Simulation summary

monoclinic ordered Zn0.5Cd0.5O (Cm, #8), biaxially strained by -1% in the (010) plane by GGA-PBE => average volume per atom 14.3 Å^3/atom
hexagonal N2SSn2 (P6_3/mmc, #194) by GGA-PBE (remark: doubtful) => average volume per atom 15.4 Å^3/atom
HfS4Sn, 2D slab by GGA-PBE => electron affinity (EA) 6.26 eV
monoclinic CoCu (C2/m, #12) by PET-OMat-S (machine-learned potential) (remark: without LO-TO splitting) => ω_max(Γ) 278 cm-1
rhombohedral ordered In1.5Al0.5O3 (R3, #146), biaxially strained by +2% in the (10-10) plane by LDA => calculated VBM–CBM gap 1.73 eV
MgO (Fm-3m), +1% biaxial strain in the (001) plane by GGA-PBE => electron band mass 0.33 m_e
tetragonal PRe3 (I-42m, #121) by PET-OMat-S (machine-learned potential) => formation energy per atom -0.01 eV atom⁻¹
rock-salt NSc (Fm-3m, #225), biaxially strained by +2.4% in the (001) plane by LAK => energy difference ΔE with respect to the unstrained lattice 14.53 meV per atom, half-trace of the in-plane stress tensor (compression negative) 9.137 GPa
Sc2ZnSiO6 (P21/c), +0.75% shear strain between [100] and [010] by GGA-PBEsol (remark: doubtful) => mh* (harmonic average over directions) 3.015 m_e
trigonal Mg3P2 (P-3m1, #164) by LDA => electron band mass 0.33 m_e
orthorhombic BiHf2KO6 (Amm2, #38), biaxially strained by +0.75% in the (100) plane by GGA-PBEsol (remark: doubtful) => electron band mass 1.11 m_e
trigonal ordered In0.5Ga0.5N (P3m1, #156), -1% [11-20] uniaxial strain by GFN1-xTB (tight binding) => average volume per atom 14.9 Å^3/atom
rhombohedral SSeSn (R3m, #160), +1.6% [1-100] uniaxial strain by PBE0@PBE => calculated direct gap Eg,dir 1.935 eV
elpasolite AgCl6Cs2Sb by r²SCAN => mh* (harmonic average over directions) 0.411 m_e
monoclinic ordered W0.5Mo0.5Se1.75Te0.25 (Pm, #6), biaxially strained by +1.5% in the (100) plane by rev-vdW-DF2 => electron band mass 0.78 m_e
W3MoSe8 (Pmm2) by SCAN (remark: doubtful) => electron band mass 0.73 m_e
monoclinic TaTe2 (C2/m, #12), biaxially strained by +1.6% in the (001) plane by PBE+D3(BJ) => density of states N(E) averaged over approximately EF ± 0.2 eV 0.393 states/eV per atom, energy difference ΔE with respect to the unstrained lattice 4.622 meV per atom, half-trace of the in-plane stress tensor (compression negative) 1.756 GPa
hexagonal Fe4Sb2Zr3 (P-62m, #189), under 1.5 GPa by GGA-PBEsol => average volume per atom 16.2 Å^3/atom
Co4NiGe (P-6m2), at 7.5 GPa by GGA-PBEsol => net spin moment 0.84 μ_B/atom
rhombohedral GeSb2Se2Te2 (R3m, #160), biaxially strained by -0.8% in the (0001) plane by rev-vdW-DF2 => energy difference ΔE with respect to the unstrained lattice 0.911 meV per atom, half-trace of the in-plane stress tensor (compression negative) -0.637 GPa
CaHfAg2Sn4 (P4/mmm), -1% uniaxial strain along [110] by GGA-PBEsol => average volume per atom 21.8 Å^3/atom
trigonal MgO3Zn2 (P3m1, #156), biaxially strained by +1.5% in the (0001) plane by PET-MAD-S 1.6 (machine-learned potential) => average volume per atom 12.0 Å^3/atom
cubic O3SrTi (Pm-3m, #221) by GGA-PBE (remark: without LO-TO splitting) => ω_max(Γ) 509 cm-1 [observed: highest zone-centre phonon 544 cm⁻¹ (cubic perovskite, single crystal, 300 K, infrared ellipsometry)]
alpha-SnTe by LDA => Voigt–Reuss–Hill shear modulus 32.81 GPa, Young's modulus E in the Hill approximation 80.87 GPa, elastic tensor component C11 92.70 GPa, elastic tensor component C12 20.37 GPa, elastic tensor component C13 38.26 GPa, elastic tensor component C33 74.33 GPa [observed: SnTe (Fm-3m): shear modulus 20.8 GPa (isotropic average of measured elastic constants), Young's modulus 51.2 GPa (ultrasonic pulse echo)]